{"formula": "BaHfSi3O9", "sg": "P-6c2", "case": "+1.6% biaxial strain in the (0001) plane", "xc": "r2SCAN", "remark": "doubtful", "hole effective mass mh* harmonically averaged over directions [m0]": 2.795, "strain energy [meV per atom]": 3.639}
{"formula": "AlCl2", "sg": "Pnna", "case": "on the lattice of GaCl2", "xc": "HSE06@PBE", "theoretical lowest direct band-gap energy E_dir [eV]": 4.285}
{"formula": "B6Al2P7As", "sg": "P3m1", "xc": "PET-OMAD-S (machine-learned potential)", "incompressibility [GPa]": 126}
{"formula": "trigonal Te", "sg": "P3221", "case": "uniaxial strain ∥ [11-20]: -0.8%", "xc": "WC", "strain energy [meV per atom]": 0.304, "uniaxial stress (+ tensile, − compressive) [GPa]": -0.378}
{"formula": "TiSnTaS6", "case": "isolated sheet", "xc": "PET-OMAD-S (machine-learned potential)", "E_form [eV per atom]": -0.9}
{"formula": "CaMg2PBi", "sg": "P3m1", "xc": "PET-OMAD-S (machine-learned potential)", "incompressibility [GPa]": 45}
{"formula": "Au", "xc": "PBEsol", "mass density [g/cm³]": 18.94, "lattice parameter along the a axis [Å]": 4.103, "measured": "density 19.32 g/cm³ (ccp, 293 K), a = 4.08 Å (fcc)"}
{"formula": "Ge2N2O", "sg": "Cmc21", "case": "-1.2% biaxial strain in the (100) plane", "xc": "PBEsol", "mean atomic volume [Å^3/atom]": 14, "measured": "unstrained Ge2N2O (Cmc21): volume 13.68 Å³/atom (diffraction)"}
{"formula": "wurtzite InSb", "xc": "LAK", "mean atomic volume [Å^3/atom]": 38, "measured": "InSb (F-43m): volume 34.12 Å³/atom (diffraction)"}
{"formula": "Zr3Mo3Bi2", "sg": "R32", "case": "(0001) biaxial strain, ε = -3%", "xc": "PBE", "lattice parameter along the a axis [Å]": 7.432, "c-axis lattice parameter [Å]": 9.758, "mass density [g/cm³]": 10.46, "average nearest-neighbor distance [Å]": 2.759, "shortest Bi nearest-neighbour distance [Å]": 2.957, "distance from Bi to its farthest first-shell neighbor [Å]": 3.051}
{"formula": "LiPtGa2", "sg": "Fm-3m", "xc": "PBE", "remark": "without LO-TO splitting", "highest Γ-point phonon frequency [cm^-1]": 335}
{"formula": "GaAlO3", "sg": "Cm", "case": "uniaxial strain ∥ [001]: -1.5%", "xc": "rev-vdW-DF2", "hole effective mass mh* harmonically averaged over directions [m0]": 3.575}
{"formula": "CdI2", "case": "isolated sheet", "xc": "WC", "theoretical electronic band gap [eV]": 2.4}
{"formula": "Re4S3Se3Te2", "sg": "Pm", "xc": "PBE+D3(BJ)", "mean atomic volume [Å^3/atom]": 20}
{"formula": "TiHf2VO8", "sg": "P2", "case": "lattice fixed to that of TiHf2NbO8", "xc": "SCAN", "largest atomic spin magnetic moment [μ_B]": 0.980}
{"formula": "GaHg", "sg": "P213", "case": "lattice fixed to that of AgHg", "xc": "PBE", "DOS near EF (about ±0.2 eV) [states/eV per atom]": 0.413}